Y4Sb3Bi (#65) by DFT (r2SCAN) => volume 30.4 Å³/atom
CuCoP2O7 (#5), under an applied pressure of 8 GPa by SevenNet-0 (machine-learned potential) => volume 10.3 Å³/atom [observed: CuCoP2O7 (P1) at ambient pressure: volume = 10.79 Å³/atom (293 K, diffraction)]
Zn6Te5S (#23) by Stillinger-Weber (force field) (remark: doubtful: it relaxed to a cell whose proportions differ from the given one's by over 8%) => volume 25.9 Å³/atom
HfSTe (#187) by r2SCAN+rVV10 => volume 26.0 Å³/atom
Pt3Ni3GeSi5 (#99) by optB86b-vdW => volume 13.6 Å³/atom
Fe2B (I4/mcm), at 3 GPa by DFT (PBEsol) => volume 8.5 Å³/atom [observed: Fe2B (I4/mcm) at ambient pressure: volume = 9.24 Å³/atom (diffraction)]
Ca3Y (#129) by PET-OMAD-S (machine-learned potential) => volume 37.7 Å³/atom
Pt5S (#12) by DFT (PBEsol) => volume 15.3 Å³/atom
CrZn3 (#139), ISPIN = 1 by DFT (PBEsol) => volume 12.9 Å³/atom
PtSSe (#156), under uniaxial strain of +0.5% in the [11-20] direction by rev-vdW-DF2 => volume 19.3 Å³/atom
Sc3SiS2 (Immm), -0.5% biaxial strain in the (001) plane by r2SCAN+D3(BJ) => volume 18.2 Å³/atom
AgCu2GaTe4 (I-42m) by DFT (PBEsol) => volume 26.8 Å³/atom